First-principles data

CaMnPb2 (space group No. 119); PBE; magnetic moment: 0.0 μB per atom
TaWSe4 (space group No. 187); LDA; density of states within about 0.2 eV of the Fermi level: 0.444 states/eV per atom
MgSO (space group No. 160), -0.8% equibiaxial strain in (0001); PBEsol; lattice constant a: 3.527 Å; lattice constant c: 11.92 Å; density: 2.806 g/cm³; mean distance to the nearest neighbour: 1.878 Å; shortest distance from O to its first shell of neighbours: 1.719 Å; longest distance from O to its first shell of neighbours: 1.719 Å
CdMgC2S6 (space group No. 148), +0.5% equibiaxial strain in (0001); revTPSS; electron effective mass: 0.52 electron masses
ZnO (space group No. 216); r2SCAN+D3(BJ); volume: 12 Å³ per atom; vs experimental value: ZnO (P63mc): volume = 11.90 Å³/atom (298 K, diffraction)
GeSb2Se2Te2 (space group No. 166); revTPSS; density of states within about 0.2 eV of the Fermi level: 0.442 states/eV per atom
Mg3CdZn2O6 (space group No. 156), uniaxially strained by -1% along [11-20]; PBE; computed smallest direct gap: 0.570 eV
δ-MoN (space group P63mc), +2.4% uniaxial strain along [0001]; PET-OMAD-S (machine-learned potential); volume: 10 Å³ per atom; vs experimental value: unstrained MoN (P63mc): volume = 10.01 Å³/atom (diffraction)
BaPbO3 (space group No. 194); LDA; computed smallest direct gap: 1.059 eV
ZrGe3Si2N8 (space group No. 5), -1.5% equibiaxial strain in (001); PBEsol; energy relative to the unstrained cell: 5.849 meV/atom; mean in-plane stress, positive in tension: -5.595 GPa
eitelite Na2MgC2O6, P = 7.5 GPa; PBE (remark: doubtful); hole mass (harmonic mean over directions): 5.975 m_e
Bi2S3 (space group No. 62), uniaxially strained by -1% along [010]; PET-MAD-S 1.6+D3(BJ) (machine-learned potential); volume: 25 Å³ per atom; vs experimental value: unstrained Bi2S3 (Pnma): volume = 25.35 Å³/atom (diffraction)
InBP2 (space group No. 160), -2% equibiaxial strain in (0001); PBE+D3; volume: 18 Å³ per atom
PdNi6AuIn4 (space group No. 25), -0.8% equibiaxial strain in (001); PBE; volume: 17 Å³ per atom
WTe2, nanosheet, -1.5% uniaxial strain along the shortest lattice vector; SCAN; hole mass (harmonic mean over directions): 0.384 m_e; energy relative to the unstrained cell: 2.523 meV/atom; uniaxial stress, positive in tension: -1.534 N/m
Hf2SnGeO8 (space group No. 65); PBEsol; transverse speed of sound in a polycrystal: 3.625 km/s; elastic Debye temperature: 532.0 K
ordered TiSi0.5Ge0.5 (space group No. 187), -2.4% equibiaxial strain in (0001); LDA; mean Fermi velocity: 2.629 10⁵ m/s; mean in-plane stress, positive in tension: -1.619 GPa
CaAl2HfO6 (space group No. 155); MACE-MPA-0 (machine-learned potential); lowest optical phonon at the zone centre (negative if imaginary): -208.5 cm⁻¹
ordered HgS0.5Se0.5 (space group No. 115); LDA (remark: without LO-TO splitting); highest zone-center phonon: 238 cm⁻¹
Al4PN2Sb (space group No. 25); PET-OMat-S (machine-learned potential); shear modulus (Hill average): 38.05 GPa; Young's modulus (Hill average): 101.7 GPa
MoSSe (space group P-3m1); HSE06@PBE; computed band gap: 1.0 eV; vs experimental value: MoSSe (P3m1): optical gap = 1.68 eV (film, 1 layer, photoluminescence)
La5Os3CoO16 (space group No. 2); PBE+U; largest spin moment on one atom: 2.670 μB
CoCaCr4O8 (space group No. 216); rigid-ion Morse (force field) (remark: not the ground state); bulk modulus: 171 GPa
InGaAl2O6 (space group No. 8), +1% equibiaxial strain in (001); MACE-MPA-0 (machine-learned potential); volume: 11 Å³ per atom